First-principles data

We ran MACE-MPA-0 (machine-learned potential) on InGaBN3 [P63/m] (remark: doubtful: it includes the strain energy of another functional's geometry) and found that its formation energy per atom is -0.19 eV per atom.
When the (001) surface plane of rutile TiO₂ [P4₂/mnm] (slab thickness = 4.4 Å) is calculated with DFT-PBEsol, the specific surface energy is 2.12 J/m^2. Experiment gives TiO2 (rutile, P42/mnm) a mean surface energy of 2.2 J/m² (anhydrous surface).
We ran PBEsol+D3(BJ)-ATM on the (11-20) surface plane of ordered Ge₀.₇₅Si₀.₂₅ [R3m] (9.8 Å thick hydrogen-passivated film) and found that its computed Eg is 0.92 eV.
When PbSi2Ge3 [I-4m2] is calculated with DFT-PBE, the compression modulus is 56 GPa.
When LiCdPtSn [F-43m] is calculated with DFT-PBEsol, the computed Eg is 0.00 eV.
When ordered W₀.₅Mo₀.₅O₃ [Pmn2₁] is calculated with DFT-r2SCAN, the average electron effective mass is 0.82 m_e.
When YScInN3 [Imm2] is calculated with DFT-PBE, the cell parameter a is 3.341 Å, the unit-cell parameter b is 4.742 Å and the c lattice constant is 9.929 Å.
When a Pb-on-In substitution (site 5 of 5) in In₅AlP₄As₂ [Cm] (substituted fraction x = 1/15) is calculated with DFT-r2SCAN (remark: doubtful), the substitution energy is 1.53 eV.
We ran MACE-MPA-0 (machine-learned potential) on a 2D slab of Cu₄S₃O and found that its formation energy per atom is -0.07 eV per atom.
We ran PET-MAD-S 1.6 (machine-learned potential) on the (110) surface plane of ordered Hf₀.₅Zr₀.₅O₂ [I4₁/a] (slab thickness = 5.4 Å) and found that its specific surface energy is 1.92 J/m^2.
When Ta2O5 [Pmmn] is calculated with DFT-PBEsol, the computed min. direct gap is 2.783 eV. In experiments on Ta2O5 (Amm2), the band gap is 4.0 eV (powder, diffuse reflectance).
When a Ta-on-Mo substitution in NbMoSe₄ [P-6m2] (substituted fraction x = 1/4) is calculated with DFT-r2SCAN, the electronic density of states near the Fermi level (within about 0.4 eV) is 0.486 states/eV per atom.
We ran r²SCAN+D4 on alpha-Si₃N₄ [P31c] and found that its computed widest band gap in the vicinity of the Fermi level is 5.271 eV and its computed HOMO-LUMO energy gap ΔEHL is 5.271 eV. Experimentally, it has an optical gap of 5.6 eV (powder, diffuse reflectance edge).
When a neutral native N interstitial in B₆PN₅ [P31m] (36-atom supercell) is calculated with DFT-PBEsol, the computed widest band gap in the vicinity of the Fermi level is 2.206 eV and the computed HOMO-LUMO energy gap ΔEHL is 0.079 eV.
When the (11-20) surface plane of ordered ZnS₀.₂₅Se₀.₇₅ [R3m] (slab thickness = 5.9 Å) is calculated with DFT-r2SCAN, the EA is 3.54 eV.
When the (111) surface plane of L12 Fe₃Pt [Pm-3m] (slab thickness = 8.6 Å) is calculated with vdW-DF-cx, the magnetization M is 2.21 Bohr magnetons per atom.